Calculated properties

MnO, (001) film, thickness ≈ 11 Å, Mg substituted for the outermost Mn by DFT (PBEsol) → computed band gap 0.00 eV
Al3InGa2Te4S4 in Pm by hybrid DFT (HSE06) → computed band gap 0.00 eV
In$_{6}$TeS$_{2}$Se$_{3}$, sheet by HSE06@PBE → computed band gap 2.15 eV
ordered W$_{0.5}$Mo$_{0.5}$O$_{3}$ in Pm, #6, sheet, 1-layer-thick film by rev-vdW-DF2 → computed band gap 1.16 eV
HfZrTiN$_{3}$(11-20) slab in P3m1, #156, thickness t = 9.4 Å by DFT (PBEsol) → computed band gap 0.00 eV
MoReS$_{4}$ in Pm, #6, sheet, 2-layer by r2SCAN+D3(BJ)-ATM → computed band gap 0.00 eV
In5As3Sb2 in Imm2 by DFT (LDA) → computed band gap 0.00 eV [experiment: InAs0.6Sb0.4 (random alloy without CuPt ordering, F-43m): band gap = 0.12 eV (film, 13 K, photoluminescence)]
Ba2HfO4 in I4/mmm, (001) surface, 13.5 Å film by DFT (PBE) → computed band gap 2.66 eV
monoclinic InGaO$_{3}$ in C2/m, #12 by GLLB-SC → computed band gap 3.65 eV [experiment: band gap = 3.3 eV (β-Ga2O3 type, approximate)]
monoclinic GaAlO$_{3}$ by HSE06@PBE → computed band gap 4.87 eV [experiment: GaAlO3 (alloy, R-3c): band gap = 6.45 eV (film, XPS energy-loss onset)]
geikielite (MgTiO$_{3}$) in R-3, #148, (0001) face, thickness t = 13.9 Å by DFT (LDA) → computed band gap 3.53 eV [experiment: bulk MgTiO3 (R-3): band gap = 3.7 eV (298 K)]
PdPtSi$_{2}$ in Pmc2$_{1}$, #26 by DFT (LDA) → computed band gap 0.00 eV
CaSi, (001) film, thickness ≈ 10 Å, Ba substituted for the outermost Ca by DFT (r2SCAN) → computed band gap 0.00 eV
AlB2-type ScB$_{2}$ by TPSS → computed band gap 0.00 eV [experiment: band gap = 0 eV (a metal, no gap)]
Al$_{2}$SnO$_{5}$ in Cmcm, #63 by HSE06@PBE → computed band gap 4.95 eV
AlB$_{2}$P$_{3}$(11-20) slab in P3m1, #156, thickness t = 5.1 Å by PBE+D3 → computed band gap 0.00 eV
Tl$_{3}$AsSe$_{2}$S in Cm, #8 by GW (G₀W₀@PBE) → computed band gap 0.77 eV
B1 BaS(110) slab, thickness t = 13.3 Å by WC → computed band gap 1.71 eV [experiment: bulk BaS (rock salt, Fm-3m): band gap = 3.8 eV]
TiO, (11-20) film, thickness ≈ 8 Å, Si substituted for the outermost Ti by rVV10 → computed band gap 0.39 eV
ordered Hf$_{0.5}$Zr$_{0.5}$O$_{2}$(010) slab in Pmmn, #59, thickness t = 7.1 Å by PBE0@PBE → computed band gap 6.15 eV
ordered MgS$_{0.5}$Se$_{0.5}$ in R3m, #160 by hybrid DFT (HSE06) → computed band gap 3.58 eV
MgCd3O4 in Amm2 by DFT (PBEsol) → computed band gap 0.29 eV
TiTaGe$_{2}$Si$_{2}$(100) slab in C2, #5, thickness t = 6.4 Å by DFT (r2SCAN) → computed band gap 0.00 eV
rocksalt CdS(110) slab, thickness t = 9.5 Å by hybrid DFT (HSE06) → computed band gap 0.41 eV [experiment: bulk CdS (P63mc): band gap = 2.42 eV (bulk)]
TiO$_{2}$-B by DFT (PBEsol) → computed band gap 2.80 eV [experiment: band gap = 3.0 eV (TiO2 (B), n-type)]
2H ε-GaSe, sheet, 2-layer by HSE06@PBE → computed band gap 2.20 eV [experiment: GaSe (single tetralayer (Se-Ga-Ga-Se), P-6m2): optical gap = 3.3 eV (monolayer, cathodoluminescence)]
BaSrF2Cl2 in Imma by r2SCAN+rVV10 → computed band gap 6.16 eV
Sn$_{2}$GeSi$_{9}$ in P31m, #157 by HSEsol → computed band gap 0.64 eV
ordered In$_{0.5}$Ga$_{0.5}$P$_{0.5}$As$_{0.5}$, (11-20) film, approximately 8 Å thick, indexed in the ordered unit cell, with Sb on the outermost As sites by DFT (PBEsol) → computed band gap 1.25 eV
Mg in R-3m, #166 by DFT (PBE) → computed band gap 0.00 eV [experiment: Mg (hex, P63/mmc): band gap = 0 eV (a metal, no gap)]
BN in P-6m2, sheet, 3 layers by DFT (r2SCAN) → computed band gap 4.98 eV [experiment: BN (P-6m2): optical gap = 5.83 eV (film, 1 layer, UV-vis absorption)]
SnGe2S3 in P3m1, (11-20) surface, 3.8 Å film by LAK → computed band gap 1.46 eV